Cd3S2Se (#115) by r2SCAN -> cell volume per atom 26.6 Å3/atom
Al4CoNiW2 (#99) by PBEsol+DMFT -> maximum dynamically screened moment of a d shell in the paramagnetic state 0.169 Bohr magnetons, largest instantaneous d-shell magnetic moment 1.328 Bohr magnetons, quasiparticle mass enhancement 1.115
In3AlP3As (Cm), +1.2% biaxial strain in the (010) plane by HSE06@PBE -> computed band-gap energy 1.39 eV
2H-WTe2 (P63/mmc), at 3 GPa by TM -> conduction-band effective mass 0.39 m_0
Ca4Ag4Bi3Sb (I4mm) by r2SCAN (remark: without LO-TO splitting) -> maximum zone-center phonon frequency (no LO-TO splitting) 169 cm⁻¹
Ga5Lu4Sc (#123) by r2SCAN -> cell volume per atom 20.4 Å3/atom
CuO (#12) by OFR2 -> cell volume per atom 9.9 Å3/atom [measured: CuO (C2/c): volume 10.11 Å³/atom (diffraction)]
AuCrS2 (#13) by r2SCAN (remark: not the ground state) -> computed band-gap energy 0.76 eV
LiNb13O33 (#12), +2.25% shear strain between [100] and [010] by HSE06 (remark: doubtful: the cells may differ in a second way, such as a distortion that only some of them made, so their differences needn't come from the stated change) -> computed band-gap energy 3.34 eV
NiSi4Ti (#22) by r²SCAN+rVV10 -> formation energy from the elements -0.14 eV/atom
Co5PdTi6 (#71) by r2SCAN -> magnetic moment 0.44 μB/atom
PuO2 (I41/amd) by SCAN+rVV10 -> magnetic moment 1.33 μB/atom
Al5Ag (Pmma) by WC -> density of electronic states g(E) within roughly 0.4 eV on either side of the Fermi level 0.358 states/eV per atom
Co2Ta (#227), spins alternating (001) planes by OFR2 -> cell volume per atom 12.2 Å3/atom [measured: Co2Ta (Fd-3m): volume 12.59 Å³/atom (diffraction)]
Cs2PtAs2 (Cmcm) by HSE06 -> computed direct band gap 1.786 eV
Mn3NPt (#115) by PBEsol (remark: doubtful) -> magnetocrystalline anisotropy energy E_MCA (positive favors an easy axis) -0.454 meV/atom, magneto-crystalline anisotropy energy (MAE) per volume (positive values favour an easy axis) -6.425 MJ/m³
CoNb2Ru3 (#65) by mBEEF -> density of electronic states g(E) within roughly 0.2 eV on either side of the Fermi level 0.832 states/eV per atom
CuIr2Zr3 (#65), -4.5% uniaxial strain along [001] by PBEsol (remark: doubtful) -> strain energy Es 9.384 meV/atom
Sc2S3 (Fddd), -1.6% uniaxial strain along [001] by LC-ωPBE -> computed direct band gap 6.599 eV [measured: unstrained Sc2S3 (Fddd): band gap 2.8 eV]
F2O6PdTe2 (#147) by r²SCAN+rVV10 -> density ρ 5.420 g/cc, unit-cell parameter a 5.562 Å, c lattice constant 5.668 Å
C5Si3Ti2 (#119), on the lattice of Hf2Si3C5 by r2SCAN -> computed band-gap energy 0.59 eV
α-Fe2O3 (R-3c), at 10 GPa by r2SCAN (remark: doubtful: the run may have ended in a false, metastable or unconverged electronic or spin state) -> ΔV/V0 -18.44 %
AuCdS2Tl (#13) by PBEsol -> density ρ 7.764 g/cc, mean nearest-neighbor separation 2.529 Å, unit-cell parameter a 6.596 Å, b-axis lattice constant 5.457 Å, c lattice constant 7.132 Å, angle β between the conventional lattice vectors a and c 105.7 deg
GeO4Sn (#65), -1.2% biaxial strain in the (100) plane by TPSS -> hole effective mass (harmonic mean over directions) 1.338 m_0, strain energy Es 7.226 meV/atom, average of the two in-plane principal stresses (tension taken as positive) -6.336 GPa
Mn3MoSe4 (#215) by MACE-MPA-0 (machine-learned potential) -> formation energy from the elements -0.32 eV/atom
COTe (R3m) by r²SCAN+D3(BJ) -> cell volume per atom 27.5 Å3/atom
MnFe8Co3Pt4 (P4mm) by PBEsol+DMFT -> computed band-gap energy 0.00 eV
MgGa2Te4 (Aem2) by PBEsol -> formation energy from the elements -0.42 eV/atom
Ga7N4P2Sb (#160) by HSE12s -> cell volume per atom 16.1 Å3/atom
BaGa (#2) by r2SCAN -> K0 25 GPa
CuMn4Nb5 (#123) by SOGGA -> computed band-gap energy 0.00 eV
GeOs4P3Sr2 (#38) by LDA (remark: doubtful: it includes the strain energy of another functional's geometry) -> formation energy from the elements -0.57 eV/atom